LaZn (Pm-3m): calculated and measured properties

Lattice constant a. Calculations give 3.689 Å with PBEsol. Experiment gives 3.75 Å (B2 (CsCl type)) and 3.76 Å (B2).

Formation energy. Calculations give -0.269 eV/atom with revTPSS, -0.33 eV/atom with SevenNet-l3i5 (machine-learned potential), -0.326 eV/atom with r2SCAN+rVV10, -0.352 eV/atom with PET-OMAD-S (machine-learned potential), -0.311 eV/atom with PBE, -0.283 eV/atom with PBEsol, -0.292 eV/atom with vdW-DF-C09, -0.333 eV/atom with r2SCAN, -0.272 eV/atom with LDA and -0.205 eV/atom with WC. In the lab it is -60 kJ/mol, or -0.311 eV per atom (formation enthalpy, give or take 0.053, at 298 K, by solution calorimetry in tin) and -59.99 kJ/mol, or -0.3109 eV/atom (formation enthalpy, powder, 298 K, solution calorimetry in liquid tin).

Band gap. Calculations give 0.00 eV with PBEsol+SOC, 0.00 eV with r2SCAN+rVV10, 0.00 eV with PBE, 0.00 eV with r2SCAN, 0.00 eV with PBEsol, 0.00 eV with LDA, 0.00 eV with revTPSS, 0.00 eV with PBE+rVV10L, 0.00 eV with revPBE, 0.00 eV with RPBE, 0.00 eV with vdW-DF, 0.00 eV with rSCAN, 0.00 eV with rev-vdW-DF2 and 0.00 eV with WC. In the lab it is 0 eV (B2, a metal, no gap).

Volume. Calculations give 26.64 Å³/atom with PBE, 26.58 Å³/atom with SevenNet-l3i5 (machine-learned potential), 25.02 Å³/atom with WC, 26.23 Å³/atom with PET-MAD-S 1.6 (machine-learned potential), 26.03 Å³/atom with r2SCAN+rVV10, 25.1 Å³/atom with PBEsol, 24.88 Å³/atom with vdW-DF-C09, 26.47 Å³/atom with r2SCAN, 27.47 Å³/atom with vdW-DF, 27.83 Å³/atom with RPBE, 26.56 Å³/atom with PET-OMat-S (machine-learned potential), 24.19 Å³/atom with LDA, 26.6 Å³/atom with rev-vdW-DF2 and 26.08 Å³/atom with PBE+rVV10L. In the lab it is 26.37 Å³/atom (diffraction).